First-principles data

| crystal | symmetry | case | theory | remark | mean atomic volume [Å^3/atom] | experiment |
|---|---|---|---|---|---|---|
| MgPb2SnSe4 | #12 | - | PBEsol | - | 25.9 | - |
| wurtzite InP | - | - | MACE-MPA-0+D3(BJ) (machine-learned potential) | - | 25.9 | InP (F-43m): volume 25.41 Å³/atom (diffraction) |
| BaSrCaMg | #25 | m/n superlattice, m = 3, n = 3 | PBEsol | - | 42.6 | - |
| Cs2NiRhS4 | #13 | m/n superlattice, m = 2, n = 2 | r2SCAN | - | 22.3 | - |
| MgSnSbAs | Cc | - | HSE06 | - | 30.9 | - |
| Ca2Sn4Se3S3 | P2/c | 2 + 2 superlattice | PBEsol | - | 25.0 | - |
| FePtNi | #187 | - | EAM (force field) | - | 11.7 | - |
| SnSeS | #164 | m/n superlattice, m = 2, n = 2 | HSE06+D3 | - | 25.0 | - |
| Li2Se2AsPS2 | Pm | 2 + 2 superlattice | LDA | - | 18.4 | - |
| Cu3FeSe2S2 | #35 | m/n superlattice, m = 1, n = 1 | HISS | - | 20.6 | - |
| CoNi | #129 | m/n superlattice, m = 4, n = 4 | LDA | - | 10.0 | - |
| AgCuIn2 | #187 | - | SOGGA | - | 18.3 | - |
| FeCo2Ni2Pt | #38 | m/n superlattice, m = 1, n = 1 | EAM (force field) | - | 11.4 | - |
| Pt2Pd2Ni2AlGa | Pmmm | 1 + 1 superlattice | PBEsol | - | 13.3 | - |
| NbSeS | #160 | m/n superlattice, m = 1, n = 1 | rev-vdW-DF2 | - | 20.8 | - |
| Ga2VPO8 | #81 | m/n superlattice, m = 1, n = 1 | SevenNet-l3i5+D3(BJ) (machine-learned potential) | - | 16.2 | - |
| MnCr | #221 | m/n superlattice, m = 1, n = 1 | r2SCAN | doubtful | 14.2 | - |
| LaYTa2O8 | #8 | m/n superlattice, m = 1, n = 1 | PBEsol | - | 13.3 | - |
| LiHg2InSe2S2 | #5 | m/n superlattice, m = 1, n = 1 | MACE-MPA-0 (machine-learned potential) | - | 26.9 | - |
| A-type Ce2O3 | - | - | OFR2 | - | 14.9 | Ce2O3 (P321): volume 15.80 Å³/atom (diffraction) |
| CaPb2Se3 | #71 | - | r2SCAN | - | 28.6 | - |
| cubic ZrN | - | - | MS2 | - | 11.9 | volume 11.99 Å³/atom (diffraction) |
| TaTiIr2Rh2Zn2 | #115 | m/n superlattice, m = 1, n = 1 | PET-OMat-S (machine-learned potential) | - | 14.7 | - |
| Pd2AlCu | Pmmm | 3 + 3 superlattice | HSE06 | - | 13.8 | - |